DFT results

When MnCu3 (space group Pm-3m) is calculated with MACE-MPA-0 (machine-learned potential) (remark: not the ground state), the bulk elastic modulus is 125 GPa.

When ordered VWSe3.5Te0.5 (space group P3m1) (at the lattice parameters of Ta2W2Se7Te) is calculated with PBE+D3(BJ), the ⟨dNN⟩ is 2.543 Å and the avg. NN distance at the V site (6 neighbors) is 2.508 Å.

We ran DFT-PBEsol on Sr2PbTiO6 (space group P4mm) and found that its ρ_calc is 6.264 g/cm3, its ⟨dNN⟩ is 2.094 Å, its lattice parameter along the a axis is 3.939 Å, its length of lattice vector c is 8.992 Å and its minimum Pb–neighbor distance d_min is 2.093 Å.

We ran DFT-PBEsol on FeCoPtNi (space group Pmmm) ([010] axis strained uniaxially by +0.75%) and found that its lattice parameter along the a axis is 3.578 Å, its cell length b is 3.644 Å, its length of lattice vector c is 3.687 Å, its ρ_calc is 12.73 g/cm3, its ⟨dNN⟩ is 2.553 Å and its d_min(Ni–first shell) is 2.553 Å.

We ran DFT (LDA) on AlBiFe2O6 (space group R3) and found that its largest local spin magnetic moment μ_spin is 3.482 μB.

We ran DFT-PBEsol on ordered Si0.625Ge0.375 (space group P-43m) (at 2 GPa) and found that its calculated Eg is 0.34 eV.

We ran MACE-MPA-0 (machine-learned potential) on Pb2SnSe2Te (space group Immm) and found that its atomic volume is 31.1 Å^3/atom.

When Na2MgPbO4 (space group I-4m2) (at 3 GPa) is calculated with MACE-MPA-0 (machine-learned potential), the elastic modulus C44 is 62.71 GPa.

When a 2D sheet of SnSb2S2Te2 (+2% in-plane biaxial strain) is calculated with revPBE (remark: doubtful: the gap is so narrow that the bands may be inverted), the electron effective mass m* is 0.26 m_e.

We ran revTPSS on TaV2N3 (space group Cm) and found that its calculated Eg is 0.00 eV.

When ordered Si0.25Ge0.75 (space group P-4m2) is calculated with SevenNet-l3i5 (machine-learned potential), the atomic volume is 22.8 Å^3/atom.

In the lab, KInSe2 (C2/c) shows an optical gap of 2.71 eV (at an unstated temperature, from a Tauc plot of absorption, on a film). We ran DFT (LDA) on KInSe2 (space group I-42d) and found that its calculated Eg^dir is 1.212 eV.